Task: estimate the PBEsol result for rock-salt calcium monoselenide (No. 225) (+3% uniaxial strain along [001]).
Answer: polycrystalline shear modulus in the Voigt-Reuss-Hill approximation 33.23 GPa, modulus of elasticity (Hill average) 80.85 GPa, ΔE vs. the undeformed cell 6.721 meV per atom, uniaxial normal stress (compression negative) 2.863 GPa and ν_VRH 0.217

Q: What does PBEsol give for beta-silver monoiodide (No. 186) (at 2 GPa)?
A: The polycrystalline shear modulus in the Voigt-Reuss-Hill approximation is 4.54 GPa, the modulus of elasticity (Hill average) is 13.18 GPa, the C11 is 50.09 GPa, the C12 is 41.69 GPa and the C13 is 39.87 GPa.
In experiments on AgI (wurtzite, P63mc) at ambient pressure, the C12 is 21.3 GPa (298 K). In experiments on AgI (β, P63mc) at ambient pressure, the shear modulus is 4.4 GPa, the Young's modulus is 12 GPa, the C11 is 29.3 GPa (single crystal, 298 K, constant electric field) and the C13 is 19.6 GPa (single crystal, 298 K, constant electric field).

Task: estimate the PET-OMAD-S (machine-learned potential) result for ZrTiN₂ (No. 166).
Answer: polycrystalline shear modulus in the Voigt-Reuss-Hill approximation 135.4 GPa, modulus of elasticity (Hill average) 342.4 GPa, C11 411.9 GPa, C12 135.0 GPa, C13 181.4 GPa and C33 362.8 GPa

Task: estimate the PET-OMAD-S (machine-learned potential) result for L10 PdAu.
Answer: polycrystalline shear modulus in the Voigt-Reuss-Hill approximation 36.52 GPa, modulus of elasticity (Hill average) 102.5 GPa, highest phonon frequency at q = 0 for the cell used in the calculation 195.1 1/cm, ΔE_mix vs. Fm3̄m Pd and Fm3̄m Au -85.65 meV per atom, ν_VRH 0.404 and polycrystalline longitudinal sound velocity 3.751 km/s

Task: estimate the PET-OMAD-S (machine-learned potential) result for ZrTi3O8 (C222).
Answer: polycrystalline shear modulus in the Voigt-Reuss-Hill approximation 46.10 GPa, modulus of elasticity (Hill average) 127.6 GPa, highest phonon frequency at q = 0 for the cell used in the calculation 806.6 1/cm, alloy formation enthalpy from the I41/amd parent compounds TiO₂ and ZrO₂ 19.18 meV per atom, ν_VRH 0.384 and polycrystalline longitudinal sound velocity 7.662 km/s

Q: What does PET-OMAD-S (machine-learned potential) give for Sc₃PtAu₂ (No. 164)?
A: The polycrystalline shear modulus in the Voigt-Reuss-Hill approximation is 42.28 GPa, the modulus of elasticity (Hill average) is 113.5 GPa, the highest phonon frequency at q = 0 for the cell used in the calculation is 224.3 1/cm, the alloy formation enthalpy from the Pm3̄m parent compounds ScAu and ScPt is 2.983 meV per atom, the ν_VRH is 0.342 and the polycrystalline longitudinal sound velocity is 4.009 km/s.

Q: What does CHGNet 0.3.0 (machine-learned potential) give for LuAu₂ (No. 139)?
A: The polycrystalline shear modulus in the Voigt-Reuss-Hill approximation is 17.43 GPa, the modulus of elasticity (Hill average) is 49.46 GPa, the C11 is 104.5 GPa, the C12 is 87.84 GPa, the C13 is 95.23 GPa and the C33 is 200.8 GPa.

Q: What does LDA give for InGaPAs (R3m)?
A: The polycrystalline shear modulus in the Voigt-Reuss-Hill approximation is 38.41 GPa, the modulus of elasticity (Hill average) is 98.16 GPa, the C11 is 131.6 GPa, the C12 is 47.80 GPa and the C13 is 40.35 GPa.

Q: What does PET-OMAD-S (machine-learned potential) give for B1 sodium bromide (at 4 GPa)?
A: The polycrystalline shear modulus in the Voigt-Reuss-Hill approximation is 16.81 GPa, the modulus of elasticity (Hill average) is 43.95 GPa, the C11 is 85.68 GPa, the C12 is 14.27 GPa, the C44 is 9.60 GPa and the ν_VRH is 0.308.
Experiment gives NaBr (Fm-3m) at ambient pressure a C11 of 39.65 GPa (300 K) and a C12 of 10.01 GPa (300 K). Experiment gives NaBr (NaCl structure, Fm-3m) at ambient pressure a shear modulus of 11.58 GPa (polycrystal, 298 K, Voigt-Reuss-Hill average of single-crystal constants, from single-crystal elastic constants). Experiment gives NaBr (cubic, Fm-3m) at ambient pressure a Young's modulus of 28 GPa (polycrystal, 293 K). Experiment gives NaBr (rock salt, Fm-3m) at ambient pressure a Poisson's ratio of 0.264 (295 K, Hill average of single-crystal constants, ultrasonic pulse). Experiment gives NaBr (rock-salt, Fm-3m) at ambient pressure a C44 of 9.7 GPa (single crystal, 293 K).

Task: estimate the PBEsol result for wurtzite beryllium monosulfide.
Answer: polycrystalline shear modulus in the Voigt-Reuss-Hill approximation 64.93 GPa, modulus of elasticity (Hill average) 159.2 GPa, C11 190.1 GPa, C12 57.14 GPa and C13 39.01 GPa

Q: What does PET-OMAD-S (machine-learned potential) give for In4As3Sb (P3m1)?
A: The polycrystalline shear modulus in the Voigt-Reuss-Hill approximation is 21.70 GPa, the modulus of elasticity (Hill average) is 56.78 GPa, the C11 is 78.86 GPa, the C12 is 37.72 GPa, the C13 is 29.57 GPa and the C33 is 92.87 GPa.

Task: estimate the PBEsol result for RbKCl₂ (No. 123).
Answer: polycrystalline shear modulus in the Voigt-Reuss-Hill approximation 9.08 GPa, modulus of elasticity (Hill average) 23.24 GPa, highest phonon frequency at q = 0 for the cell used in the calculation 144.0 1/cm, alloy formation enthalpy from the Fm3̄m parent compounds KCl and RbCl 8.232 meV per atom, ν_VRH 0.280 and polycrystalline longitudinal sound velocity 3.470 km/s
When K0.5Rb0.5Cl (alloy, rock salt, Fm-3m) is measured, the shear modulus is 8.34 GPa (300 K, Hill average from single-crystal constants, resonance), the Poisson's ratio is 0.288 (300 K, Hill average from single-crystal constants, resonance) and the longitudinal speed of sound is 3.393 km/s (300 K, Hill average from single-crystal constants, resonance).

Task: estimate the PET-OMat-S+D3(BJ) (machine-learned potential) result for BaPb₂P₂ (No. 164).
Answer: polycrystalline shear modulus in the Voigt-Reuss-Hill approximation 9.63 GPa, modulus of elasticity (Hill average) 26.65 GPa, C11 56.43 GPa, C12 52.01 GPa, C13 22.24 GPa and C33 48.55 GPa

Q: What does PBEsol give for Y₂ZnHg (No. 225)?
A: The polycrystalline shear modulus in the Voigt-Reuss-Hill approximation is 31.35 GPa, the modulus of elasticity (Hill average) is 82.00 GPa, the highest phonon frequency at q = 0 for the cell used in the calculation is 149.8 1/cm, the alloy formation enthalpy from the Pm3̄m parent compounds YZn and YHg is 11.93 meV per atom, the ν_VRH is 0.308 and the polycrystalline longitudinal sound velocity is 3.789 km/s.

Q: What does PBE+D3(BJ) give for brucite (MgH₂O₂) (+0.5% uniaxial strain along [11-20])?
A: The polycrystalline shear modulus in the Voigt-Reuss-Hill approximation is 43.17 GPa, the modulus of elasticity (Hill average) is 103.2 GPa, the ΔE vs. the undeformed cell is 0.058 meV per atom, the uniaxial normal stress (compression negative) is 0.746 GPa and the ν_VRH is 0.196.
Experimentally, unstrained MgH2O2 (P-3m1) has a shear modulus of 33.4 GPa (Brillouin elastic constants).

Q: What does PBEsol give for hexagonal diyttrium dioxide sulfide?
A: The polycrystalline shear modulus in the Voigt-Reuss-Hill approximation is 69.80 GPa, the modulus of elasticity (Hill average) is 177.1 GPa, the C11 is 215.2 GPa, the C12 is 95.18 GPa and the C13 is 80.04 GPa.